1. ScAu2Zn in Fm-3m: r2SCAN magnetization M 0.00 μB/atom
2. cuprokalininite (copper thiochromite): r2SCAN magnetization M 0.73 μB/atom; vs observed: net moment 0.714 μB/atom